First-principles data

BaSrCa4F12 in C2/m, #12; HSE06 hybrid DFT; calculated bandgap 8.87 eV
Pt2Ni3Cu, (001) thin film, film thickness ca. 12 Å, Miller indices {101} in the underlying tetragonal lattice, Ir substitution at the outermost Ni positions; RPBE; calculated bandgap 0.00 eV
CdHgTe2 in P3m1, (11-20) surface, 11.5 Å film; SCAN; calculated bandgap 1.06 eV
hexagonal yttrium oxysulfide in P-3m1, #164; HSE06@PBE; calculated bandgap 4.18 eV [measured: band gap = 4.7 eV]
Hg2Al3InSe8 in C2, #5; HSE06@PBE; calculated bandgap 2.14 eV
tetradymite-type Bi2Se2Te, nanosheet, number of layers: 1; r²SCAN+D3(BJ); calculated bandgap 1.53 eV [measured: bulk Bi2Se2Te (alloy, R-3m): band gap = 0.25 eV (ARPES at 10-80 K)]
Al5NP4 in Imm2, #44; DFT (PBE); calculated bandgap 0.61 eV
ZrTiS4 in P21/m; GLLB-SC; calculated bandgap 1.42 eV
zinc blende tungsten carbide; DFT (PBEsol); calculated bandgap 0.00 eV [measured: WC (P-6m2): band gap = 0 eV (a metal, no gap)]
anti-Ruddlesden–Popper Ca4As2O(100) surface in I4/mmm, #139, t_film = 9.0 Å; HSE06 hybrid DFT; calculated bandgap 1.13 eV
PtTe(10-10) surface in P63/mmc, #194, t_film = 14.6 Å; r2SCAN meta-GGA; calculated bandgap 0.00 eV [measured: bulk PtTe (orthorhombic): band gap = 0 eV (a metal, no gap)]
MoC (molybdenum monocarbide), (10-10) thin film, approximately 8 Å thick, with As on the outermost C sites; PBE+SOC; calculated bandgap 0.00 eV
BN in Fmm2; DFT-LDA; calculated bandgap 3.22 eV [measured: BN (phase not stated): band gap = 6.4 eV (300 K, indirect)]
LiGaS2 (lithium thiogallate) in Pna21, #33, (010)-oriented surface, t_film = 3.9 Å; PBE0@PBE; calculated bandgap 5.00 eV [measured: bulk LiGaS2 (Pna21): band gap = 3.93 eV (300 K, optical absorption)]
ZrSnS4 in C2/m, #12, nanosheet, N = 2 layers; LAK; calculated bandgap 0.85 eV
ThGe2 in I41/amd; r²SCAN+SOC; calculated bandgap 0.00 eV
ZnTe (zinc telluride), (110)-oriented surface, t_film = 6.6 Å; HSEsol; calculated bandgap 2.40 eV [measured: bulk ZnTe (F-43m): band gap = 2.26 eV (298 K)]
BaNiO3-type barium titanium sulfide; LAK; calculated bandgap 0.00 eV [measured: band gap = 0.27 eV (lowest infrared absorption edge)]
4H-silicon carbide(10-10) surface, slab thickness 10.7 Å, H-passivated; PBEsol+D3(BJ); calculated bandgap 2.53 eV [measured: bulk SiC (4H, P63mc): band gap = 3.1 eV (298 K)]
BeSiCS, nanosheet; PBE+D3(BJ); calculated bandgap 0.47 eV
K8Sn3SiO12 in Pm; HSE06@PBE; calculated bandgap 3.93 eV
Sb2STe2 in R3m, #160; r²SCAN+rVV10; calculated bandgap 0.72 eV
P-gold(I) bromide, nanosheet, number of layers: 1; HSE06@PBE; calculated bandgap 2.86 eV
HfZrSi2(100) surface in P21/m, #11, t_film = 15.9 Å; r2SCAN meta-GGA; calculated bandgap 0.00 eV